Calculated properties

Crystal, Symmetry, Case, Functional, Remark, Volume [Å³ per atom], measured
ZnV1.25Al0.75O4, I41/a, random alloy, r2SCAN+U, -, 10.2, -
NiₓZn₁₋ₓTiO₃ (x = 0.125), "R-3, #148", substitutionally disordered alloy, r2SCAN+U, -, 10.3, -
Ti₁.₁₆₇V₃.₈₃₃Te₄, "I4/m, #87", substitutionally disordered alloy, r2SCAN, "The cell didn't keep the structure that is given, since the atoms of one kind of site moved 0.19 Å together and it was strained by 4%, so its values are those of a distorted form", 22.3, -
Cu4NiGe2S7, C2, -, r2SCAN, -, 18.0, -
ZrₓTe₁₋ₓSe₂ (x = 0.926), "P-3m1, #164", substitutionally disordered alloy, r2SCAN+rVV10, -, 25.8, -
Ba2GeAs2, P21/c, -, r2SCAN+rVV10, -, 31.2, -
Zn(VₓAl₁₋ₓ)₂O₄ (x = 0.875), "I4₁/a, #88", substitutionally disordered alloy, r2SCAN+U, -, 10.5, -
CdSn0.9Si0.1P2, I-42d, random alloy, r2SCAN+rVV10, -, 24.8, -
monoclinic VCaCl₄, "C2/m, #12", -, r2SCAN+U+rVV10, -, 24.5, -
Pb0.633Cr0.367Te, Fm-3m, random alloy, r2SCAN+rVV10, -, 30.1, -
B1 YSe, -, -, r2SCAN, -, 23.9, volume = 23.19 Å³/atom (diffraction)
CrB-type NiB, -, -, r2SCAN, -, 7.9, volume = 8.02 Å³/atom (diffraction)
AgInₓGa₁₋ₓTe₂ (x = 0.5), "I-42d, #122", substitutionally disordered alloy, r2SCAN+rVV10, -, 31.8, -
ZnGe(As₁₋ₓPₓ)₂ (x = 0.25), "I-42d, #122", substitutionally disordered alloy, r2SCAN, -, 21.8, -
ScₓCr₁₋ₓN (x = 0.75), "Fm-3m, #225", substitutionally disordered alloy, r2SCAN, -, 10.7, -
trigonal Fe₂Tl₃Cl₉, "P-3m1, #164", -, r2SCAN+U+rVV10, -, 24.6, -
TiₓSn₁₋ₓS₂ (x = 0.25), "Fd-3m, #227", substitutionally disordered alloy, r2SCAN, -, 22.9, -
delafossite CuScO2, R-3m, -, r2SCAN, -, 12.7, volume = 12.75 Å³/atom (diffraction)
La₂SnZrO₇, "Fd-3m, #227", substitutionally disordered alloy, r2SCAN, -, 14.2, -
triclinic V₂CuO₆, "P-1, #2", -, r2SCAN, -, 12.3, -
C18H20Cu2I2N2O4S2, P-1, -, r2SCAN+rVV10, -, 10.7, -
C7H9N2NaO6, P-1, -, r2SCAN+rVV10, -, 9.1, -
Bi1.917Ru0.083Te3, R-3m, random alloy, r2SCAN+rVV10, -, 34.6, -
monoclinic TiHf₂Te₆, "C2/m, #12", -, r2SCAN+rVV10, -, 30.6, -